Calculated properties

Crystal, Symmetry, Method, Remark, Top optical phonon [cm⁻¹], measured
LiVRhGa, F-43m, r2SCAN+rVV10, without LO-TO splitting, 462, -
Ba4O3(O2), Pm, DFT-r2SCAN, without LO-TO splitting, 927, -
ordered inverse spinel Mg₂TiO₄, -, DFT-r2SCAN, without LO-TO splitting, 729, "Mg2TiO4 (alloy, Fd-3m): highest zone-centre phonon = 728 cm⁻¹ (Raman spectroscopy)"
Zr₇TiO₁₆, "P1, #1", DFT-r2SCAN, without LO-TO splitting, 741, -
SrO, "P-6m2, #187", DFT-r2SCAN, without LO-TO splitting, 252, SrO (Fm-3m): highest zone-centre phonon = 224 cm⁻¹
K₄P₃H₇, "R3, #146", DFT-r2SCAN, without LO-TO splitting, 2322, -
Rb₂Na₃(CN₂)₂(N₃), "Fmmm, #69", DFT-PBEsol, without LO-TO splitting, 2150, -
Tl₉SbTe₃S₃, "P1, #1", r2SCAN+rVV10, without LO-TO splitting, 281, -
CaBe2As2, P-3m1, HSE06+D3, without LO-TO splitting, 503, -
CsBiMo2O8, P-3m1, DFT-r2SCAN, without LO-TO splitting, 960, -
CrO₃, "Ama2, #40", DFT-r2SCAN, without LO-TO splitting, 1070, -
tetragonal Na3PS4, P-421c, r2SCAN+rVV10, without LO-TO splitting, 561, "highest zone-centre phonon = 570 cm⁻¹ (powder, 100 K, Raman)"